## B2 LiAg
DFT (PBEsol) results
remark: doubtful
⟨v_F⟩: 9.902 10⁵ m/s

## MgHgPBr in R3m
DFT (PBEsol) results
mass density: 4.941 g/cm3
average nearest-neighbor distance ⟨d_NN⟩: 2.503 Å
lattice parameter a: 4.306 Å
c-axis lattice parameter: 21.09 Å
⟨d⟩ from the P site to its 4 NNs: 2.477 Å

## InGaS3 in C2/m, +1% biaxial strain in the (100) plane
PBE0@PBE results
theoretical direct band gap: 2.222 eV
lab value: unstrained InGaS3 (P61): band gap 2.73 eV (imaging spectroscopic ellipsometry)

## In2AlAsSb2 in Pm, +1% biaxial strain in the (010) plane
CHGNet 0.3.0 (machine-learned potential) results
mean atomic volume: 32 Å³ per atom

## TiSnSe4 in Imma
DFT (PBE) results
density of states within about 0.4 eV of the Fermi energy: 0.392 states/eV per atom

## yttrium monohydride (YH), 2D form
r2SCAN meta-GGA results
density of states within about 0.2 eV of the Fermi energy: 0.985 states/eV per atom

## HfPtS4 in P2/m, +2% uniaxial strain along [100], other dimensions held
DFT (PBE) results
theoretical direct band gap: 0.967 eV

## TaNbN2 in P4/mmm
PET-OMat-S (machine-learned potential) results
mean atomic volume: 11 Å³ per atom

## Pb3ZrSn2O9 in Cm
r2SCAN meta-GGA results
remark: doubtful
electron band mass: 0.39 mₑ

## In4PAs3 in I-42m
DFT-LDA results
mean atomic volume: 27 Å³ per atom

## Pb2TiSnO6 in P4/mmm, P4/mmm order with 67% unlike pairs
optB88-vdW results
ΔE vs. Fm-3m order: 12.15 meV atom⁻¹

## Ba4PbSn5O15 in P4/mmm
MACE-MPA-0 (machine-learned potential) results
formation energy per atom: -2.2 eV per atom

## Mg4GeSiO8 in P3m1, +2.25% biaxial strain in the (10-10) plane, other dimensions held
DFT (PBEsol) results
hole eff. mass (directional harmonic avg.): 3.760 mₑ
mean in-plane stress σ_∥ (positive = tensile): 6.348 GPa

## CdHgS2 in Pmm2, -1% biaxial strain in the (100) plane
DFT (PBE) results
energy relative to the unstrained structure: 1.510 meV atom⁻¹
mean in-plane stress σ_∥ (positive = tensile): -0.812 GPa

## ZrTiGe2 in Pmma, +2% biaxial strain in the (001) plane
DFT (PBEsol) results
lattice parameter a: 7.741 Å
lattice parameter b: 3.897 Å
c-axis lattice parameter: 4.577 Å
mass density: 6.839 g/cm3
average nearest-neighbor distance ⟨d_NN⟩: 2.746 Å
shortest Ti nearest-neighbour distance: 2.746 Å

## Mg2TiGeO6 in R3
PBE+U results
theoretical E_gap: 3.6 eV

## P4SeS5 in Cm, at 0.5 GPa
PBE+D3(BJ) results
longest Se–neighbour distance in the first coordination sphere: 2.466 Å
relative volume change: -2.041 %

## In3GaO6 in R3, -1.5% biaxial strain in the (0001) plane
PET-OMat-S (machine-learned potential) results
mean atomic volume: 12 Å³ per atom

## Pt2Ni2SiGe3 in Pm, +1% uniaxial strain along [001], other dimensions held
RPBE results
density of states within about 0.2 eV of the Fermi energy: 0.369 states/eV per atom

## epsilon-dititanium nitride, -0.5% biaxial strain in the (001) plane
PET-OMat-S (machine-learned potential) results
mean atomic volume: 12 Å³ per atom
lab value: unstrained Ti2N (P42/mnm): volume 12.37 Å³/atom (diffraction)

## CoNiAs2 in P-3m1, -2.4% uniaxial strain along [11-20]
DFT (PBE) results
average transverse strain: 0.862 %

## GeSi3O8 in P3m1
rigid-ion Morse (force field) results
mean atomic volume: 18 Å³ per atom

## monoclinic zinc tungsten oxide
DFT-LDA results
mean atomic volume: 11 Å³ per atom
lab value: volume 11.03 Å³/atom (diffraction)

## Sc2Al2C2Ge in R3m
SevenNet-0 (machine-learned potential) results
bulk elastic modulus: 105 GPa